Computed values

| compound | space group | system | theory | remark | result | expt. |
|---|---|---|---|---|---|---|
| InAl$_{3}$P$_{3}$As | Pm | - | HSE06 | without LO-TO splitting | maximum zone-center phonon frequency (no LO-TO splitting) 443 1/cm | - |
| RuB | P6$_{3}$/mmc | - | HSEsol | - | softest optical mode frequency at q = 0 (negative if unstable) 195.1 1/cm | - |
| LaScPt$_{2}$ | Amm2 | - | PET-MAD-S 1.6 (machine-learned potential) | without LO-TO splitting | maximum zone-center phonon frequency (no LO-TO splitting) 176 1/cm | - |
| Ti$_{2}$PtSi$_{2}$ | Immm | - | HSEsol | - | volume per atom 14.5 Å³ per atom | - |
| HgZn$_{4}$S$_{4}$Te | R3m | - | Stillinger-Weber (force field) | - | incompressibility 99 GPa | - |
| hcp In | - | - | LDA | - | volume per atom 24.8 Å³ per atom | In (I4/mmm): volume = 26.14 Å³/atom (diffraction) |
| MgSc2Zn | Fm-3m | - | PBEsol | - | ΔH$_{f}$ -0.17 eV per atom | - |
| V$_{2}$SiO$_{5}$ | I4$_{1}$/amd | -3% uniaxial strain along [001] | PBEsol | - | volume per atom 10.8 Å³ per atom | - |
| Li$_{2}$CdSnTe$_{3}$Se | Cm | - | PBEsol | doubtful | ε$_{∞}$ (isotropic average) 8.083; direction-averaged n(0) 2.843 | - |
| CrAu2Pd | P4/mmm | - | r2SCAN+rVV10 | - | density of electronic states g(E) within roughly 0.2 eV on either side of the Fermi level 0.562 states/eV per atom; Fermi-surface average of v$_{F}$ 4.074 10⁵ m/s; degree of spin polarisation around E$_{F}$ 78.72 %; largest single-site spin moment (m$_{max}$) 3.860 Bohr magnetons | - |
| Cu2CdSiSTe3 | Cm | - | PBEsol | - | computed lowest direct bandgap 0.399 eV | - |
| In$_{3}$GaAlAs$_{5}$ | Cm | on the lattice of In3GaAlP5 | PET-OMat-S+D3(BJ) (machine-learned potential) | without LO-TO splitting | maximum zone-center phonon frequency (no LO-TO splitting) 402 1/cm | - |
| Mn$_{2}$CoSn | F$\bar{4}$3m | +2% biaxial strain in the (111) plane, other dimensions held | MACE-MPA-0 (machine-learned potential) | - | E$_{strained}$ − E$_{unstrained}$ 10.02 meV atom⁻¹; mean in-plane normal stress in the tension-positive convention 5.527 GPa | - |
| Hf2Ta3WC6 | P-3m1 | - | HSE06 | - | computed electronic band gap 0.00 eV | - |
| In$_{3}$Al$_{2}$P$_{2}$As$_{3}$ | Imm2 | - | r2SCAN | - | harmonic mean of the directional hole effective masses 0.205 m_e | - |
| Zr4NiSi | I422 | - | r2SCAN | - | density of electronic states g(E) within roughly 0.2 eV on either side of the Fermi level 1.046 states/eV per atom; direction-averaged Drude plasma frequency 2.989 eV; ab-plane unscreened plasma frequency 2.788 eV; unscreened plasma frequency along c 3.357 eV; direction-averaged ρλ 15.55 10⁻¹⁶ Ω m²; in-plane ρλ product 16.57 10⁻¹⁶ Ω m² | - |
| LuGeNO$_{2}$ | Imma | - | r2SCAN | - | computed lowest direct bandgap 2.034 eV | - |
| AgTaPt$_{2}$ | Pmm2 | - | r2SCAN | - | ΔH$_{f}$ -0.34 eV per atom | - |
| InAl$_{2}$GaO$_{6}$ | Cm | - | SOGGA | - | harmonic mean of the directional hole effective masses 2.530 m_e; mixing enthalpy with respect to Cm InAl$_{3}$O$_{6}$ and Cm InGa$_{3}$O$_{6}$ 3.186 meV atom⁻¹ | - |
| CdHfO3 | R-3 | on the lattice of CaHfO3 | B1WC | - | computed electronic band gap 4.21 eV | - |
| ScInTe$_{3}$ | Cmc2$_{1}$ | - | SOGGA11 | - | harmonic mean of the directional hole effective masses 0.379 m_e | - |
| BaGeF$_{6}$ | Fm$\bar{3}$m | - | PBEsol | - | Hill-averaged shear modulus G$_{H}$ 16.23 GPa; E$_{Hill}$ 43.59 GPa; stiffness matrix element C11 117.0 GPa; stiffness matrix element C12 11.03 GPa; stiffness matrix element C44 5.20 GPa | - |
| Al2PSb | R3m | at 1 GPa | PBE0-1/3 | - | computed lowest direct bandgap 2.462 eV | - |
| SnS$_{2}$ | Pna2$_{1}$ | - | r2SCAN+D3(BJ)-ATM | - | ε$_{∞}$ (isotropic average) 5.391; direction-averaged n(0) 2.322 | SnS2 (P-3m1): electronic permittivity = 7.6 (in the basal plane), refractive index = 2.85 (in the basal plane) |